First-principles data

C5Si in P3m1, +0.75% biaxial strain in the (0001) plane by PBEsol → εs 7.9
GaAl2P3 in P3m1 by PBE → εs 11.2
HfO2 in P-3m1, +1.8% shear strain between [11-20] and [0001] by PBE+D3(BJ) → εs 18.1; vs observed: unstrained HfO2 (phase not stated): static permittivity = 25 (298 K)
K2PtC2 in P-3m1 by PBE (remark: doubtful) → εs 13.9
ThTi2O6 in C2/c, +1% uniaxial strain along [010] by r2SCAN → εs 34.9
InGaAlP3 in Cm by PBEsol → εs 12.4
vacancy-ordered double perovskite K2PtBr6, +3% biaxial strain in the (001) plane by LDA (remark: doubtful) → εs 11.0
GaSc3O6 in R-3 by PBE → εs 18.7
rock-salt CaO in Fm-3m, +3% biaxial strain in the (001) plane, other dimensions held by PBE → εs 21.8; vs observed: unstrained CaO (Fm-3m): static permittivity = 11.8 (283 K, dielectric measurement at 2 MHz)
AlN, -2.4% uniaxial strain along [11-20], other dimensions held by PBEsol → εs 8.4; vs observed: unstrained AlN (P63mc): static permittivity = 8.8 (298 K)
ordered RbO3I0.5Br0.5 in Cm, on the lattice of Cs2O6IBr by PBEsol → εs 9.8
HfS3 in P21/m by PBE+D3(BJ) (remark: doubtful) → εs 10.9
KInS2 in R-3m, -0.75% biaxial strain in the (0001) plane by PBEsol → εs 12.5
α-Ga2O3, -1.2% biaxial strain in the (0001) plane by r2SCAN → εs 13.4; vs observed: Ga2O3 (alpha, corundum, R-3c): static permittivity = 18.01 (film, along c, 300 K, infrared ellipsometry with LST relation)
RbLuAsI in R3m, at 2 GPa by PBEsol → εs 11.0
ordered ZrNCl0.5Br0.5 in Pmm2, +1.6% biaxial strain in the (001) plane, other dimensions held by PBE+D3(BJ) → εs 19.4
orthorhombic tridymite (SiO2) in C2221, +1.2% biaxial strain in the (001) plane by PBE → εs 3.9; vs observed: unstrained SiO2 (amorphous): static permittivity = 3.9 (298 K)
LuF3 in P-3m1, +2.4% biaxial strain in the (0001) plane, other dimensions held by PBE → εs 16.3; vs observed: unstrained LuF3 (Pnma): static permittivity = 9.093 (along a, 295 K, polarized infrared reflectance)
Li3As in P6/mmm by PBEsol (remark: doubtful) → εs 8.3
rutile TiO2, +1.5% shear strain between [100] and [001] by PBEsol (remark: doubtful) → εs 528.2; vs observed: unstrained TiO2 (rutile, P42/mnm): static permittivity = 100 (ceramic)
Y3TlZnP4 in P-43m by r2SCAN → εs 11.5
wurtzite MgS in P63mc, +1.6% biaxial strain in the (0001) plane, other dimensions held by PBEsol → εs 7.0; vs observed: unstrained MgS (rock salt, Fm-3m): static permittivity = 11
ZrCl4 in P2/c, -3% uniaxial strain along [100] by PBE+D3(BJ) → εs 6.1
GaN, +1.5% uniaxial strain along [11-20], other dimensions held by PBEsol → εs 10.7; vs observed: unstrained GaN (wurtzite, P63mc): static permittivity = 8.9
cubic perovskite CsCdF3 by PBE → εs 10.0
theta-Al2O3 in C2/m, +2% uniaxial strain along [001], other dimensions held by PBEsol → εs 9.0; vs observed: unstrained Al2O3 (phase not stated): static permittivity = 9.9 (ceramic, at 1 MHz)
ordered Sc0.25Ga0.5Al0.25N in P3m1, at 8 GPa by PBE → εs 10.8
Sc2InN3 in Immm by PBE → εs 50.1
rutile ZnF2 in P42/mnm, +1.5% uniaxial strain along [001] by PBE → εs 8.5
Mg2ZnO3 in P-3m1 by PBEsol → εs 13.9
ordered Hg0.25Mg0.75S0.75Se0.25 in P3m1 by PBE (remark: doubtful) → εs 10.0
ordered Ga0.5Al0.5P in P-4m2, +0.8% uniaxial strain along [100] by PBE → εs 11.7